Computed values

Zr4NiRu [I422]; r²SCAN; heat of formation: -0.35 eV atom⁻¹
PdPtAgGa [I4/mmm]; WC; heat of formation: -0.44 eV atom⁻¹
WTaSi₂ [P6̄m2]; RPA@r²SCAN; heat of formation: -0.13 eV atom⁻¹
barium carbonate (BaCO₃) [C2/m]; GGA-PBEsol; heat of formation: -2.33 eV atom⁻¹; vs measured: BaCO3 (Pnma): formation enthalpy = -1216 kJ/mol (298 K)
InAl2NP2 [Imm2]; LAK (remark: doubtful: it includes the strain energy of another functional's geometry); heat of formation: -0.70 eV atom⁻¹
Ir₃Ru [P4/mmm]; HSE06; heat of formation: -0.01 eV atom⁻¹
HfAuZn2 [Fm-3m]; MACE-MPA-0 (machine-learned potential); heat of formation: -0.22 eV atom⁻¹
YScCTe [P6₃mc]; GGA-PBEsol; heat of formation: -0.91 eV atom⁻¹
CsVI₃ [P6₃/mmc]; GGA-PBEsol (remark: not the ground state); heat of formation: -1.08 eV atom⁻¹
Zr₂AgAl [P4/mmm]; r²SCAN+SOC; heat of formation: -0.29 eV atom⁻¹
In₂Al₅P₃As₄ [R3m]; LDA; heat of formation: -0.41 eV atom⁻¹
ScGaN₂ [P4mm]; HSE06; heat of formation: -1.04 eV atom⁻¹
W₅Cu [Cmmm]; GGA-PBEsol; heat of formation: 0.30 eV atom⁻¹
GaAl₄P₄Bi [R3m]; HSE06 (remark: doubtful: it includes the strain energy of another functional's geometry); heat of formation: -0.47 eV atom⁻¹
Zn₅Cu₄ [I4/mmm]; r²SCAN; heat of formation: -0.08 eV atom⁻¹
NaKCd2As2 [P4mm]; PET-OMAD-S (machine-learned potential); heat of formation: -0.37 eV atom⁻¹
BaV2O6 [C222]; GGA-PBEsol; heat of formation: -2.67 eV atom⁻¹; vs measured: formation enthalpy = -2280 kJ/mol, or -2.63 eV/atom (298 K, thermochemical tables)
Ca₄Cl₃FAt₄ [I4̄2m]; rev-vdW-DF2; heat of formation: -2.20 eV atom⁻¹
BaCuZn₂Ga [Imm2]; GGA-PBEsol; heat of formation: -0.19 eV atom⁻¹
Ta2TiAlN2 [P4/nmm]; HSE06; heat of formation: -0.70 eV atom⁻¹
MnIr₃ [P2/m]; HSE06; heat of formation: -0.21 eV atom⁻¹
Sr₂YAgTe₄ [P2/m]; optB88-vdW; heat of formation: -1.33 eV atom⁻¹
Mg2Zn3Se3TeS [Cm]; HSE06; heat of formation: -1.01 eV atom⁻¹
Hg₄S₃Se [P3m1]; PET-MAD-S 1.6 (machine-learned potential); heat of formation: -0.23 eV atom⁻¹
NbRhCo₂Ni₂ [Imm2]; HSE06 (remark: doubtful: the run may have ended in a false, metastable or unconverged electronic or spin state); heat of formation: -0.27 eV atom⁻¹
Ca₃PdAg₂ [P4/mmm]; HSE06; heat of formation: -0.43 eV atom⁻¹
Cu2CdSiSe2Te2 [C2]; PBEsol+D3 (remark: doubtful: it includes the strain energy of another functional's geometry); heat of formation: -0.22 eV atom⁻¹
Cu2GaFeTe4 [I-4]; LDA; heat of formation: -0.03 eV atom⁻¹
Cu₃S₂Se [R3m]; HSE06 (remark: doubtful: it includes the strain energy of another functional's geometry); heat of formation: -0.06 eV atom⁻¹
NbOClBr2 [C2]; SevenNet-l3i5+D3(BJ) (machine-learned potential); heat of formation: -1.57 eV atom⁻¹
Be₂Cd₂S₃Te [R3m]; PET-OMat-S (machine-learned potential); heat of formation: -0.58 eV atom⁻¹
zirconium germanate (ZrGeO₄) [C2/m]; HSE06; heat of formation: -2.56 eV atom⁻¹